DFT results

When ZrTiGe2Si2 [F222] is calculated with r²SCAN, the lattice constant a is 5.049 Å, the lattice constant b is 8.673 Å, the lattice constant c is 8.873 Å, the density is 5.821 g/cm³, the mean distance to the nearest neighbour is 2.637 Å and the mean distance from Zr to its 10 nearest neighbours is 2.813 Å.
We ran revPBE on a Mo(1 1 1) slab [Im-3m] (7.3 Å film) and found that its density of states within about 0.2 eV of the Fermi level is 0.955 states/eV per atom.
We ran MACE-MPA-0 (machine-learned potential) on a two-dimensional crystal of Ti2Mo2TeSe7 and found that its energy of formation is -0.79 eV/atom.
We ran PET-OMat-S (machine-learned potential) on PdNiAl3 [P3m1] and found that its volume is 15.0 Å³/atom.
We ran rSCAN on Li4GeS3O [Cmc21] (remark: doubtful: it includes the strain energy of another functional's geometry) and found that its energy of mixing from Li4GeO4 and Li4GeS4 in the Cmcm structure is 61.92 meV/atom.
When pyrite-type RuS2 is calculated with LDA, the calculated widest gap near the Fermi level is 0.651 eV and the calculated gap between filled and empty levels is 0.651 eV. Measurements on it find a band gap of 1.4 eV (laurite, approximate value).
When the neutral v_As defect in KHgAs [P63/mmc] (24-atom cell) is calculated with PBE+D3 (remark: doubtful), the net spin moment of the cell is 0.271 μB and the largest spin moment on one atom is 0.013 μB.
We ran GGA-PBE on MgTe [P6422] and found that its volume is 30.4 Å³/atom. Experiment gives MgTe (P63mc) a volume of 33.00 Å³/atom (diffraction).
We ran r2SCAN+D3(BJ) on Tl6Al5GaS3Se9 [P31m] and found that its volume is 26.9 Å³/atom.
We ran CHGNet 0.3.0 (machine-learned potential) on a Co2Si(0 0 1) slab [Pnma] (7.0 Å film) and found that its surface energy is 1.82 J/m2.
When the Zn_Ga defect in A15 Mo3Ga (25% Zn) is calculated with GGA-PBE, the density of states within about 0.4 eV of the Fermi level is 0.465 states/eV per atom.
When a ferroelectric orthorhombic HfO2(1 0 0) slab (7.8 Å film) is calculated with GGA-PBE, the calculated smallest direct gap is 4.098 eV. In experiments on bulk HfO2 (phase not stated), the smallest direct gap is 5.9 eV.